Calculated properties

According to PBEsol, Ag$_{3}$MnF$_{7}$ (Cm, monoclinic) has a magnetic moment of 0.27 μB/atom.
According to HSE06, LiLaTi$_{2}$O$_{6}$ (R3, rhombohedral) has an effective mass of electrons of 1.20 m0.
At the MS0 level, Ga4AlP3As2 (Imm2) shows a directionally averaged hole effective mass (harmonic mean) of 0.310 m0.
At the r2SCAN level, Ca$_{2}$VInAl$_{2}$S$_{8}$ (P$\bar{4}$2m, tetragonal) shows a VRH shear modulus G of 19.38 GPa, an E$_{VRH}$ of 50.24 GPa, an elastic constant C$_{11}$ of 60.13 GPa, an elastic constant C$_{12}$ of 28.59 GPa, an elastic constant C$_{13}$ of 19.18 GPa and an elastic constant C$_{33}$ of 128.7 GPa.
At the SevenNet-l3i5 (machine-learned potential) level, Sc$_{2}$MnCuAl$_{4}$ (Amm2, orthorhombic) (remark: without LO-TO splitting) shows a highest Γ-point phonon frequency of 339 cm⁻¹.
At the PBEsol level, ordered CsSrP$_{0.5}$As$_{0.5}$ (P4mm, tetragonal) shows an enthalpy of formation of -0.78 eV/atom.
According to PBEsol, ordered NiGe$_{0.5}$Si$_{0.5}$ (Pmc2$_{1}$, orthorhombic) (+1.6% uniaxial strain along [100], other dimensions held) has a strain energy of 2.177 meV/atom and a uniaxial stress σ (positive in tension) of 3.438 GPa.
At the HSE06 level, HfNiC$_{2}$ (P4/nmm, tetragonal) shows a DOS near E$_{F}$ (about ±0.2 eV) of 0.188 states/eV per atom, a VRH shear modulus G of 118.1 GPa, an E$_{VRH}$ of 306.1 GPa, an elastic constant C$_{11}$ of 397.8 GPa, an elastic constant C$_{12}$ of 188.8 GPa and an elastic constant C$_{13}$ of 131.5 GPa.
According to PBEsol, RuCo3Rh (R3m) has a DOS near E$_{F}$ (about ±0.2 eV) of 1.207 states/eV per atom, a spin polarization around the Fermi energy of -30.61 % and a max. atomic spin moment m$_{s}$ of 1.674 μB.
At the DD-r2SCANH level, Ca$_{2}$HgC$_{3}$N$_{6}$ (C2/m, monoclinic) shows a calculated energy band gap of 3.46 eV.
According to HSE06, Ca$_{2}$GeAs$_{2}$ (Cmc2$_{1}$, orthorhombic) has a mass per unit volume of 4.108 g/cm3, a mean nearest-neighbour (NN) spacing of 2.694 Å, an a-axis lattice constant of 3.955 Å, a cell length b of 19.49 Å, a cell parameter along the c axis of 6.346 Å and an average distance from the As site to the atoms in its nearest-neighbour shell of 2.524 Å.
At the PBEsol level, RbPbBi (P6$_{3}$mc, hexagonal) (+3% biaxial strain in the (11-20) plane, other dimensions held) shows a strain energy of 8.705 meV/atom and a mean in-plane stress σ$_{∥}$ (positive = tensile) of 1.077 GPa.
According to RPA@r2SCAN, CaPb2S3 (P-3m1) has an enthalpy of formation of -1.29 eV/atom.
According to r2SCAN, Ga$_{2}$Ti$_{2}$O$_{7}$ (C2/m, monoclinic) has a volume of 12.0 Å3/atom.
At the PBEsol level, Mg$_{4}$Rh$_{8}$Al$_{3}$Si (Pm$\bar{3}$m, cubic) shows a calculated energy band gap of 0.00 eV.
At the PBEsol level, Fr$_{3}$CsBrCl$_{3}$ (Amm2, orthorhombic) shows an effective mass of electrons of 0.35 m0.
At the r2SCAN level, Ni$_{6}$CuGe (P$\bar{6}$m2, hexagonal) (+2% uniaxial strain along [1-100]) shows a magnetic moment of 0.30 μB/atom.
According to WC, Ca2Cu2ZnO2S2 (I4/mmm) (+3% biaxial strain in the (100) plane, other dimensions held) has a calculated energy band gap of 0.90 eV.
According to MACE-MPA-0 (machine-learned potential), HfTaFe$_{4}$ (P$\bar{3}$m1, trigonal) has a volume of 13.7 Å3/atom.
At the LDA level, TiPtIn (P6$_{3}$/mmc, hexagonal) shows an enthalpy of formation of -0.62 eV/atom.
At the PET-OMAD-S (machine-learned potential) level, tetragonal β-Bi$_{2}$O$_{3}$ (+0.5% biaxial strain in the (001) plane) shows a volume of 16.9 Å3/atom. Measurements on unstrained Bi2O3 (P-421c) find a volume of 16.91 Å³/atom (diffraction).
According to LDA, BeZn$_{3}$S$_{3}$Se (P3m1, trigonal) has an enthalpy of formation of -0.89 eV/atom.
At the PET-OMAD-S (machine-learned potential) level, Y5CN4 (I4/m) shows an elastic constant C$_{44}$ of 100.1 GPa, a Poisson's ratio (Voigt–Reuss–Hill average) of 0.219, a polycrystalline P-wave velocity of 7.071 km/s, a transverse wave speed c$_{T}$ in a polycrystalline solid of 4.240 km/s and a Debye temperature from elastic wave velocities of 571.4 K.
According to vdW-DF3-opt1, CI2Se4 (Pna21) (at 2 GPa) has a directionally averaged hole effective mass (harmonic mean) of 1.562 m0.
According to PBEsol, D019 Fe$_{3}$Ge (+1.2% uniaxial strain along [0001]) has an avg. transverse strain ε$_{T}$ of -0.280 %.
At the PBEsol level, Cu$_{3}$Sn$_{2}$Sb (P4/mmm, tetragonal) (remark: doubtful) shows a DOS near E$_{F}$ (about ±0.2 eV) of 0.402 states/eV per atom.
According to r2SCAN, orthorhombic MnAl$_{6}$ (-2.4% uniaxial strain along [010]) has a volume of 14.8 Å3/atom.
According to HSE06, Rb$_{2}$SrZn$_{2}$S$_{4}$ (C2/m, monoclinic) has a calculated energy band gap of 3.35 eV.
At the r2SCAN level, PdNi3 (Imm2) (spins ferromagnetic) shows a calculated energy band gap of 0.00 eV.
At the HSE06 level, LaAlF$_{6}$ (Fm$\bar{3}$m, cubic) (+2% uniaxial strain along [110]) shows a mass per unit volume of 3.265 g/cm3, a mean nearest-neighbour (NN) spacing of 1.876 Å, a shortest F nearest-neighbour distance of 1.809 Å, a maximum first-shell bond length around fluorine of 1.813 Å and an avg. transverse strain ε$_{T}$ of -0.814 %.
At the LDA level, V3FeN (Cmcm) shows a DOS near E$_{F}$ (about ±0.2 eV) of 1.033 states/eV per atom.
According to HSE06+BSE, GeH$_{4}$ (I$\bar{4}$3m, cubic) has a median optical excitation energy of 6.622 eV.